DFT results

HSE06 hybrid DFT predicts that Ti2SnPtS8 (#156) (under biaxial strain of -2.4% in the (0001) plane) has a computed smallest direct gap of 1.216 eV.

GW (G0W0@r2SCAN) gives Au2Bi2O2SSe (#99) a computed smallest direct gap of 0.885 eV.

HSE06 hybrid DFT gives NaInGeS4 (#82) a computed smallest direct gap of 3.689 eV.

When Ga0.2In0.8N (alloy, P63mc) is measured, the band gap is 0.98 eV (film, 10 K, photoluminescence). HSE06 hybrid DFT predicts that In4GaN5 (I4/m) (+1.6% uniaxial strain along [100]) has a computed smallest direct gap of 2.044 eV, an energy relative to the unstrained cell of 2.061 meV/atom and a uniaxial stress, positive in tension of 3.579 GPa.

Experiment gives unstrained CdSnP2 (I-42d) a band gap of 1.14 eV. GLLB-SC predicts that chalcopyrite CdSnP2 (I-42d) (+3% biaxial strain in the (001) plane) has a computed smallest direct gap of 0.771 eV.

HSE06 hybrid DFT gives H4Hg2N2BrCl (#25) (+2.4% biaxial strain parallel to (001), zero out-of-plane strain) a computed smallest direct gap of 3.528 eV, a hole mass (harmonic mean over directions) of 0.922 m_e, an energy relative to the unstrained cell of 3.973 meV/atom and a mean in-plane stress, positive in tension of 1.577 GPa.

HSE06 hybrid DFT gives ordered BaS0.5Te0.5 (#129) a computed smallest direct gap of 2.589 eV.

HSE12s predicts that Sr2YBiO2Te3 (#8) has a computed smallest direct gap of 2.554 eV.

GW (G0W0@LDA) predicts that LiSr2AuO4 (#123) has a computed smallest direct gap of 3.189 eV.

HSE06 hybrid DFT predicts that FrAgSnCl2F4 (C2) (-0.8% biaxial strain in the (001) plane) has a computed smallest direct gap of 4.365 eV.

DFT-LDA predicts that Sn3Sb6Te11Se (Cm) has a computed smallest direct gap of 0.259 eV.

DSH gives Rb3LiAg2Bi2 (#6) a computed smallest direct gap of 1.443 eV.

B3PW91 predicts that C18H18Cl2N2O2 (#2) (under biaxial strain of -2% in the (010) plane) has a computed smallest direct gap of 4.339 eV.

HSE06 hybrid DFT gives MgCdZn4O6 (Cm) a computed smallest direct gap of 2.452 eV.

DD-r2SCANH predicts that sulvanite-type Cu3TaS4 (#215) has a computed smallest direct gap of 3.639 eV.

HSE06 hybrid DFT predicts that SrPbGeSe4 (#40) ([100], [010] shear strain component = +1.2%) has a computed smallest direct gap of 2.350 eV and a median energy of the optical transitions of 5.224 eV.

HSE06@PBE predicts that BaSrZr2O6 (#38) has a computed smallest direct gap of 5.466 eV.

GW (G0W0@r2SCAN) gives GaBN2 (#187) (under 2 GPa) a computed smallest direct gap of 3.333 eV.

r2SCAN meta-GGA gives Sc3AlIn2F14 (#44) a computed smallest direct gap of 3.683 eV.

HISS gives Br (#12) a computed smallest direct gap of 2.003 eV.

HSEsol+SOC predicts that Fr2ZnCdAs2 (P-6m2) (+1% biaxial strain in the (0001) plane) (remark: doubtful: the gap is so narrow that the bands may be crossed or inverted) has a computed smallest direct gap of 0.040 eV.

r2SCANh gives SnPt2S4Se2 (#156) a computed smallest direct gap of 1.684 eV.

HSE06 hybrid DFT predicts that Ca2Cu2ZnO2S2 (#139) (under biaxial strain of +3% in the (100) plane) has a computed smallest direct gap of 2.147 eV.

DSH predicts that C6H3I3 (#19) (under 1.5 GPa) has a computed smallest direct gap of 4.743 eV.

vdW-DF2 predicts that Zn2Pb3SnS6 (#156) (lattice parameters set to Cd2Pb3SnS6 values) has a computed smallest direct gap of 0.652 eV.

TASK gives Ba3SrSn2O8 (#38) a computed smallest direct gap of 4.350 eV.

rSCAN gives K3Na2Br5 (I4/mmm) a computed smallest direct gap of 4.734 eV.

HSE06 hybrid DFT predicts that Ga2Bi2S5 (#164) (lattice parameters set to Ga2Bi2Se5 values) (remark: doubtful) has a computed smallest direct gap of 0.483 eV.

DFT (PBEsol) predicts that Cu2HgTiS4 (#121) (under uniaxial strain of +2.25% in the [100] direction, other dimensions fixed) has a computed smallest direct gap of 0.400 eV.

HSE06 hybrid DFT predicts that Ba2HfSTe2Se (Immm) (+1.6% biaxial strain in the (010) plane) has a computed smallest direct gap of 0.885 eV, an energy relative to the unstrained cell of 4.744 meV/atom and a mean in-plane stress, positive in tension of 1.480 GPa.

SCAN predicts that Li5SbO5 (C2/m) has a computed smallest direct gap of 4.183 eV.

evGW0@r2SCAN predicts that CaZrN2 (#166) (lattice parameters set to SrZrN2 values) has a computed smallest direct gap of 2.125 eV.